Computed values

Formula, Space group, Method, Remark, Result, measured
CuCd(SeO₃)₂, #14, HSE06+D3, -, unit-cell edge length a 7.474 Å; unit-cell parameter b 10.301 Å; c 7.208 Å; crystallographic angle β 94.10 deg, -
LaFe₄Sb₁₂, #204, vdW-DF-cx, -, unit-cell edge length a 9.082 Å, "a = 9.148 Å (polycrystal, powder X-ray diffraction)"
Sr₄V₂O₄(Se₂O₅)(SeO₃)₄, #43, optB86b-vdW, -, unit-cell edge length a 12.169 Å; unit-cell parameter b 25.033 Å; c 12.763 Å, "a = 12.158, b = 25.161, c = 12.859 Å (296 K, diffraction, on the paper's own axes)"
α-CsCl, -, vdW-DF3-opt2, -, unit-cell edge length a 4.075 Å, "a = 4.12 Å (CsCl structure, 293 K)"
orthorhombic CoP, -, r²SCAN+D3, -, unit-cell edge length a 4.978 Å; unit-cell parameter b 3.241 Å; c 5.510 Å, "a = 5.6 Å (oP8, on the paper's own axes)"
AgPd(IO₃)₃, #2, r²SCAN+rVV10, -, unit-cell edge length a 7.157 Å; unit-cell parameter b 7.958 Å; c 8.523 Å; lattice angle α 63.34 deg; crystallographic angle β 76.09 deg; lattice angle γ 82.31 deg, -
Ba₂GaSe₄, #14, r²SCAN-L, -, unit-cell edge length a 13.285 Å; unit-cell parameter b 6.466 Å; c 20.813 Å; crystallographic angle β 104.40 deg, "a = 13.239, b = 6.431, c = 20.643 Å (single crystal, single-crystal X-ray diffraction, on the paper's own axes)"
zinc-blende CdSe, #216, HSEsol, -, unit-cell edge length a 6.070 Å, a = 6.05 Å (β (cubic))
layered perovskite Sr2RuO4, I4/mmm, PBE+D3, -, unit-cell edge length a 3.854 Å; c 12.785 Å, "a = 3.87, c = 12.74 Å (K2NiF4 type)"
α-Sn, Fd-3m, BEEF-vdW, -, unit-cell edge length a 6.718 Å, a = 6.489 Å (diamond structure)
AlB2-type YB₂, #191, PBE0, -, unit-cell edge length a 3.288 Å; c 3.846 Å, "a = 3.29, c = 3.835 Å (AlB2 type)"
CsGdZnTe3, Cmcm, revPBE, -, unit-cell edge length a 4.534 Å; unit-cell parameter b 17.808 Å; c 11.999 Å, "a = 4.416, b = 16.715, c = 11.699 Å (153 K, X-ray diffraction, on the paper's own axes)"
BaMnF₄, #36, B3LYP, -, unit-cell edge length a 4.250 Å; unit-cell parameter b 15.441 Å; c 6.073 Å, "a = 4.237, b = 15.17, c = 6.021 Å (296 K, diffraction, on the paper's own axes)"
Tl4PbTe3, I4/mcm, SCAN, -, unit-cell edge length a 8.895 Å; c 13.260 Å, "a = 8.841, c = 13.056 Å (tetragonal, X-ray diffraction)"
cubic Laves phase CePt₂, -, SCAN, -, unit-cell edge length a 7.678 Å, "a = 7.73 Å (polycrystal, X-ray diffraction)"
fluorite-type SrCl₂, #225, optB86b-vdW, -, unit-cell edge length a 6.950 Å, a = 7 Å (cubic)
CaGeO3 perovskite, Pnma, AM05, -, unit-cell edge length a 5.304 Å; unit-cell parameter b 7.454 Å; c 5.261 Å, "a = 5.27, b = 7.447, c = 5.261 Å (single crystal, 295 K, single-crystal X-ray diffraction, on the paper's own axes)"
Ba₄Ge₃S₉Cl₂, #173, rev-vdW-DF2, -, unit-cell edge length a 9.794 Å; c 12.043 Å, "a = 9.82, c = 12.054 Å (hexagonal)"
BaIn2O4, P21/c, LDA, -, unit-cell edge length a 10.285 Å; unit-cell parameter b 5.775 Å; c 14.255 Å; crystallographic angle β 109.82 deg, -
BiCuOSe, #129, BLYP, -, unit-cell edge length a 4.023 Å; c 9.449 Å, "a = 3.921, c = 8.913 Å (ZrCuSiAs-type tetragonal, powder, XRD refinement)"
olivine-type Cd₂GeO₄, -, AM05, -, unit-cell edge length a 11.227 Å; unit-cell parameter b 6.585 Å; c 5.214 Å, "a = 11.12, b = 6.57, c = 5.19 Å (diffraction, on the paper's own axes)"
CsCuZrS3, Cmcm, PBE0, -, unit-cell edge length a 3.791 Å; unit-cell parameter b 15.536 Å; c 9.841 Å, "a = 3.781 Å (single crystal, 293 K, single-crystal X-ray diffraction, on the paper's own axes)"
Pb₂NbO₂(SeO₃)₂Cl, #4, B3LYP, it relaxed far from the starting structure, unit-cell edge length a 9.114 Å; unit-cell parameter b 5.514 Å; c 11.018 Å; crystallographic angle β 113.46 deg, -
C14 ScMn2, P63/mmc, PBEsol, -, unit-cell edge length a 4.821 Å; c 7.978 Å, "a = 5.03, c = 8.19 Å (MgZn2 type (C14))"